[optB88-vdW] diiron phosphide (space group P-62m, hexagonal): B0 = 212 GPa [expt.: bulk modulus = 165 GPa (powder)]
[B3LYP] MgAgAs-type ErPdSb: B0 = 88 GPa